DFT results

| Compound | Space group | System | Method | Result | experiment |
|---|---|---|---|---|---|
| monoclinic PdAu3 | C2/m, #12 | - | GGA-PBE | unit-cell parameter a 9.565 Å; cell parameter along the b axis 2.966 Å; cell parameter along the c axis 9.907 Å; mass density 16.80 g/cm^3; mean NN distance 2.863 Å; β (conventional cell) 101.1 ° | - |
| orthorhombic HfTi3Si4 | Pmmm, #47 | at a pressure of 7.5 GPa | r²SCAN | unit-cell parameter a 3.651 Å; cell parameter along the b axis 3.803 Å; cell parameter along the c axis 8.293 Å; mass density 6.266 g/cm^3; mean NN distance 2.636 Å; shortest center-to-vertex distance in the Hf coordination polyhedron 2.636 Å | - |
| rhombohedral ZnGeN2 | R3m, #160 | at a pressure of 5 GPa | GGA-PBEsol | unit-cell parameter a 3.153 Å; cell parameter along the c axis 15.61 Å; mass density 6.156 g/cm^3; mean NN distance 1.858 Å; distance from N to its farthest first-shell neighbor 2.049 Å; ΔV/V0 -2.835 % | - |
| monoclinic Al5BN3P3 | Cm, #8 | at a pressure of 12 GPa | GGA-PBEsol | unit-cell parameter a 13.64 Å; cell parameter along the b axis 2.790 Å; cell parameter along the c axis 8.076 Å; mass density 3.249 g/cm^3; mean NN distance 1.906 Å; shortest center-to-vertex distance in the Al coordination polyhedron 1.831 Å | - |
| Cs2Hg2Sb2SeS5 | Cm | - | LDA | unit-cell parameter a 14.99 Å; cell parameter along the b axis 4.085 Å; cell parameter along the c axis 10.96 Å; mass density 5.688 g/cm^3; mean NN distance 2.662 Å; β (conventional cell) 90.36 ° | - |
| trigonal InGa3Se3S | P3m1, #156 | at a pressure of 3 GPa | r2SCAN+D3(BJ) | unit-cell parameter a 3.711 Å; cell parameter along the c axis 15.45 Å; mass density 5.344 g/cm^3; mean NN distance 2.441 Å; shortest center-to-vertex distance in the In coordination polyhedron 2.569 Å; distance from In to its farthest first-shell neighbor 2.577 Å | - |
| Cs2Tl2BrCl5 | I4mm | - | GGA-PBEsol | unit-cell parameter a 7.815 Å; cell parameter along the c axis 11.31 Å; mass density 4.478 g/cm^3; mean NN distance 2.873 Å; shortest center-to-vertex distance in the Tl coordination polyhedron 2.608 Å; distance from Tl to its farthest first-shell neighbor 3.078 Å | - |
| trigonal Zr2S3Se | P3m1, #156 | - | PBE+D3(BJ) | unit-cell parameter a 3.658 Å; cell parameter along the c axis 11.72 Å; mass density 4.371 g/cm^3; mean NN distance 2.574 Å | - |
| stannite Cu2MnSnS4 | I-42m, #121 | - | GGA-PBEsol | unit-cell parameter a 5.428 Å; cell parameter along the c axis 10.70 Å; mass density 4.520 g/cm^3; mean NN distance 2.311 Å; shortest center-to-vertex distance in the S coordination polyhedron 2.280 Å; distance from S to its farthest first-shell neighbor 2.455 Å | a = 5.52 Å (tetragonal), density = 4.343 g/cm³ (tetragonal, X-ray density) |
| trigonal WMoS3Te | P3m1, #156 | biaxially strained by +3% in the (0001) plane | PBE+D3(BJ) | unit-cell parameter a 3.331 Å; cell parameter along the c axis 12.31 Å; mass density 7.068 g/cm^3; mean NN distance 2.483 Å; shortest center-to-vertex distance in the S coordination polyhedron 2.425 Å; distance from S to its farthest first-shell neighbor 2.444 Å | - |
| rutile TiO2 | P42/mnm, #136 | biaxially strained by +3% in the (110) plane | LDA | unit-cell parameter a 4.599 Å; cell parameter along the c axis 3.011 Å; mass density 4.169 g/cm^3; mean NN distance 1.959 Å; shortest center-to-vertex distance in the O coordination polyhedron 1.947 Å; distance from O to its farthest first-shell neighbor 2.027 Å | unstrained TiO2 (rutile, P42/mnm): a = 4.58 Å, density = 4260 kg/m³, or 4.26 g/cm³ (298 K) |
| cubic Ag | Fm-3m, #225 | - | GGA-PBEsol | unit-cell parameter a 4.053 Å; mass density 10.77 g/cm^3; mean NN distance 2.866 Å; shortest center-to-vertex distance in the Ag coordination polyhedron 2.866 Å; distance from Ag to its farthest first-shell neighbor 2.866 Å | a = 4.086 Å (fcc), density = 10.5 g/cm³ (bulk) |